When the (11-20) AlLa2O6Sc surface in R-3, No. 148 (against: InP) is calculated with DFT-r2SCAN, the semilocal ionisation energy is 6.40 eV and the semilocal electron affinity is 1.51 eV.
When the (001) surface of LaOI in P4/nmm is calculated with r²SCAN+rVV10, the semilocal ionisation energy is 6.58 eV and the semilocal electron affinity is 2.97 eV.
We ran r²SCAN+rVV10 on the (010) F9PbTa surface in C2/c, No. 15 and found that its semilocal ionisation energy is 10.40 eV and its semilocal electron affinity is 8.77 eV.
We ran r²SCAN+rVV10 on the (11-20) CdF6NaY surface in P3, No. 143 (against: GaAs) and found that its semilocal ionisation energy is 9.16 eV and its semilocal electron affinity is 3.07 eV.
We ran r²SCAN+rVV10 on the (10-1) Li2O3Pd surface in C2/m, No. 12 and found that its semilocal ionisation energy is 5.89 eV and its semilocal electron affinity is 4.01 eV.
We ran r²SCAN+rVV10 on the (0001) K2NaP surface in P6_3/mmc, No. 194 and found that its semilocal ionisation energy is 2.02 eV and its semilocal electron affinity is 1.20 eV.
Experimentally, SrSnO3 (Pnma) has an ionisation energy of 7.923 eV (film, 11 nm, in situ UPS). When the (101) surface of SrSnO3 in Imma (against: InP) is calculated with r²SCAN+rVV10, the semilocal ionisation energy is 5.29 eV and the semilocal electron affinity is 2.65 eV.
We ran r²SCAN+rVV10 on the (110) surface of InGaTeO6 in P42nm and found that its semilocal ionisation energy is 8.15 eV and its semilocal electron affinity is 6.35 eV.
When the (100) Cl6Li2Pd surface in C2, No. 5 (atoms: as cut) is calculated with r²SCAN+rVV10, the semilocal ionisation energy is 7.92 eV and the semilocal electron affinity is 6.44 eV.
We ran r²SCAN+rVV10 on the (001) surface of Zn2P2S6 in C2/m and found that its semilocal ionisation energy is 6.32 eV and its semilocal electron affinity is 3.81 eV.
We ran r²SCAN+rVV10 on the (001) Al2I2Sb2Zn surface in P-4m2, No. 115 and found that its semilocal ionisation energy is 4.36 eV and its semilocal electron affinity is 3.46 eV.
When the (11-20) surface of ScGaCO in R3m is calculated with r²SCAN+rVV10, the semilocal ionisation energy is 3.74 eV and the semilocal electron affinity is 2.38 eV.